DFT results

compound & space group & system & theory & remark & result & observed \\
\hline
InGa₂As₃ & Cmc2₁, #36 & - & HLE17 & - & calculated smallest direct gap 0.164 eV & - \\
Ba₄CaS₅ & R-3m, #166 & - & r²SCAN+SOC & - & calculated smallest direct gap 2.675 eV & - \\
Y3ScGe4 & Cm & - & DFT (LDA) & doubtful: it includes the strain energy of another functional's geometry & formation energy -0.93 eV per atom & - \\
SrCaAsI & R3m, #160 & - & HSE12s & - & calculated band gap 2.20 eV & - \\
Nb₃RuN₄ & P-3m1, #164 & - & DFT-PBEsol & - & elastic constant C33 751.8 GPa; elastic constant C44 201.1 GPa; Poisson's ratio (Hill average) 0.287; longitudinal speed of sound in a polycrystal 7.983 km/s; transverse speed of sound in a polycrystal 4.362 km/s; elastic Debye temperature 663.7 K & - \\
MgPt₂Ni & Cmmm, #65 & +4.5% shear strain between [010] and [100] & DFT-r2SCAN & - & mean distance to the nearest neighbour 2.631 Å; shortest distance from Mg to its first shell of neighbours 2.631 Å; longest distance from Mg to its first shell of neighbours 2.821 Å & - \\
sphalerite-type cadmium telluride & - & at 4 GPa & PET-OMAD-S (machine-learned potential) & - & volume 31.6 Å³ per atom & CdTe (F-43m) at ambient pressure: volume 34.01 Å³/atom (diffraction) \\
rhombohedral barium titanium oxide & R3m, #160 & +1.6% biaxial strain in the (11-20) plane & rigid-ion Morse (force field) & doubtful & energy relative to the unstrained cell 6.843 meV/atom; mean in-plane stress, positive in tension 5.221 GPa & - \\